Task: estimate the GGA-PBEsol result for VPSe (Immm).
Answer: magnetic moment 0.09 μ_B/atom

Task: estimate the GGA-PBEsol result for Sr4Ba3O7 (Immm) (-2.4% uniaxial strain along [001]).
Answer: atomic volume 18.3 Å³ per atom

Q: What does PET-OMat-S (machine-learned potential) give for Cd3HgS4 (R3m)?
A: The lowest optical phonon frequency at Γ (imaginary shown as negative) is 26.44 cm-1.

Task: estimate the PET-OMat-S (machine-learned potential) result for Al4PAs2Sb (P-4m2).
Answer: atomic volume 24.4 Å³ per atom

Task: estimate the GGA-PBEsol result for Sr2Si2AsP3 (C2).
Answer: atomic volume 22.9 Å³ per atom

Q: What does PET-OMat-S (machine-learned potential) give for CaLa2Zn (P4/mmm) (+1.6% biaxial strain in the (100) plane, other dimensions held)?
A: The E(ε) − E(0) is 3.063 meV/atom and the mean biaxial stress (tension positive) is 0.884 GPa.

Q: What does GGA-PBEsol give for BaHBrCl (Pm) (+1% biaxial strain in the (001) plane)?
A: The E(ε) − E(0) is 0.755 meV/atom and the mean biaxial stress (tension positive) is 0.484 GPa.

Q: What does r²SCAN give for SrLaZnNbO6 (P1) (on the lattice of BaLaZnNbO6)?
A: The lowest optical phonon frequency at Γ (imaginary shown as negative) is 26.84 cm-1.

Task: estimate the r²SCAN result for PdB (Cmcm).
Answer: density 9.345 g cm⁻³, average nearest-neighbour interatomic distance 2.012 Å, length of lattice vector a 3.466 Å, unit-cell edge length b 7.684 Å, lattice constant c 3.129 Å and average nearest-neighbor distance at the 7-coordinate Pd site 2.402 Å

Task: estimate the r²SCAN result for CsClF6 (R-3m).
Answer: static k value 7.6

In experiments on unstrained WO3 (P21/c), the smallest direct gap is 3.5 eV (direct optical gap, photoelectrochemical).
Q: What does GGA-PBEsol give for WO3 (P-421m) (-1.5% biaxial strain in the (001) plane) (remark: doubtful: the cell's symmetry or starting geometry may have kept it from a lower structure)?
A: The calculated minimum vertical band gap is 0.578 eV.

Q: What does r²SCAN+D3(BJ) give for trigonal elemental selenium (-3% biaxial strain in the (10-10) plane)?
A: The E(ε) − E(0) is 7.015 meV/atom and the mean biaxial stress (tension positive) is -1.326 GPa.

Q: What does HSE give for SrLiNaBr4 (Cm)?
A: The shortest bond length from Na to its first coordination sphere is 2.790 Å and the maximum first-shell bond length around sodium is 2.918 Å.

Task: estimate the SOGGA result for Ba4Pb3O10 (I4/mmm).
Answer: atomic volume 16.3 Å³ per atom

Q: What does PET-MAD-S 1.6 (machine-learned potential) give for Cd3MgSeTe3 (P3m1) (+0.75% uniaxial strain along [11-20])?
A: The E(ε) − E(0) is 0.175 meV/atom and the σ (uniaxial, tension positive) is 0.239 GPa.

Task: estimate the PET-OMAD-S (machine-learned potential) result for AlAg2BTe2Se2 (C2).
Answer: bulk modulus B 59 GPa

Task: estimate the GGA-PBEsol result for ordered Pt3Si0.5Ge1.5 (C2/m) (+1.6% uniaxial strain along [100], other dimensions held).
Answer: lowest optical phonon frequency at Γ (imaginary shown as negative) 50.83 cm-1

Task: estimate the MS-B86bl result for Au2MgCa (P4/mmm).
Answer: atomic volume 20.9 Å³ per atom

Task: estimate the r²SCAN+D3(BJ) result for Zn2AsN3 (Cmc21).
Answer: orientationally averaged electronic relative permittivity εr,∞ 5.753 and n∞ (orientational average) 2.399

Task: estimate the GGA-PBEsol result for SnCoLa3 (Pm-3m) (-1.6% biaxial strain in the (111) plane).
Answer: N(E) within ~0.2 eV of EF 0.759 states/eV per atom, E(ε) − E(0) 5.263 meV/atom and mean biaxial stress (tension positive) -1.891 GPa

Measurements on unstrained VFe (CuZn type, Pm-3m) find a saturation moment per atom of 0.49 μB (0 K, ordered state).
Q: What does rSCAN give for CsCl-type VFe (-2% biaxial strain in the (001) plane) (remark: doubtful)?
A: The magnetic moment is 0.39 μ_B/atom.

Task: estimate the GGA-PBEsol result for SiGe3S4Se4 (P1).
Answer: orientationally averaged electronic relative permittivity εr,∞ 6.870 and n∞ (orientational average) 2.621

Task: estimate the PET-OMat-S (machine-learned potential) result for Sn3PtS7Se (R3m).
Answer: atomic volume 24.2 Å³ per atom

Q: What does HSE give for Ca2AuPd (P4/mmm)?
A: The atomic volume is 23.4 Å³ per atom.

Q: What does HSE give for Cs2PuBr3Cl3 (P1) (remark: doubtful: it includes the strain energy of another functional's geometry)?
A: The excess enthalpy over a mechanical mixture of P-3m1 Cs2PuCl6 and P-3m1 Cs2PuBr6 is 2.444 meV/atom.

When CaWO4 (I41/a) is measured, the volume is 13.04 Å³/atom (298 K, diffraction).
Q: What does GGA-PBEsol give for calcium wolframate (CaWO4) (P2/c)?
A: The atomic volume is 12.7 Å³ per atom.

Task: estimate the r²SCAN+D3(BJ) result for 3R-moly disulfide (R3m) (+2% uniaxial strain along [1-100], other dimensions held).
Answer: calculated minimum vertical band gap 1.685 eV

Q: What does r²SCAN+SOC give for RbSiH2 (C2)?
A: The electron effective mass m* is 0.49 mₑ.

Q: What does MACE-MPA-0 (machine-learned potential) give for TiLiNO (P-6m2)?
A: The lowest optical phonon frequency at Γ (imaginary shown as negative) is -195.3 cm-1.

Q: What does GGA-PBEsol give for Sc3Se2P2 (C2/m)?
A: The atomic volume is 21.1 Å³ per atom.

Q: What does GGA-PBEsol give for CaMg3 (Pm-3m) (on the lattice of Mg3Y) (remark: without LO-TO splitting)?
A: The highest Γ-point phonon frequency is 246 cm-1.

Q: What does r²SCAN give for In4Ti3ZrSc4 (C2/m)?
A: The formation energy is -0.39 eV per atom.